DFT results

[HSE06@PBE] B1 YN, (001) face, film thickness 4.9 Å: calculated Eg = 1.78 eV [experiment: bulk YN (Fm-3m): band gap = 1.5 eV]
[DFT-PBEsol] MnReGe2 in P2_1, monoclinic, (001) face, film thickness 9.6 Å: vacuum work function = 4.66 eV
[rev-vdW-DF2] MnFeP2S6 in C2, monoclinic, 2D sheet, 1-layer slab: density of states within about 0.2 eV of the Fermi energy = 0.780 states/eV per atom, spin polarisation in the vicinity of the Fermi level = -0.86 %, highest spin magnetic moment among all atomic sites = 3.961 μB
[rev-vdW-DF2] Sn8SSe5Te2 in Pm, monoclinic: cell volume per atom = 28.2 Å^3/atom
[PET-OMAD-S (machine-learned potential)] Pb2SSe in R-3m, rhombohedral, Al atom occupying a Pb lattice site, on 1 of 14 sublattice sites: substitution energy = -0.31 eV
[HSE06@PBE] TlTaS3 in Pnma: calculated Eg^dir = 1.266 eV [experiment: optical gap = 0.78 eV (at an unstated temperature)]
[DFT-r2SCAN] CoNi2Si6 in P-3m1, (10-10) surface, 6.6 Å film: vacuum work function = 4.88 eV
[SevenNet-0 (machine-learned potential)] Pt3Pd2Ni3Si4 in Pm, monoclinic (remark: doubtful: it relaxed to a cell whose proportions differ from the given one's by over 8%): cell volume per atom = 13.5 Å^3/atom
[DFT-PBEsol] CuGaSSe in P3m1, trigonal, (11-20) face, film thickness 7.7 Å: E_surf = 0.21 J/m2
[DFT-PBE] orthorhombic ZnSiN2 in Pna2_1, orthorhombic: calculated Eg^dir = 3.486 eV
[DFT-PBE] Ti2GaAs3 in P-6m2, hexagonal, (11-20) face, film thickness 3.6 Å: average nearest-neighbor distance ⟨dNN⟩ = 2.552 Å, height difference between the highest and lowest nuclei in the film = 2.360 Å, min. internuclear distance = 2.496 Å
[DFT-PBE] SrHfO3 in Imma, orthorhombic: E_form = -3.33 eV atom⁻¹ [experiment: SrHfO3 (monoclinic): formation enthalpy = -1783.6 kJ/mol (298 K)]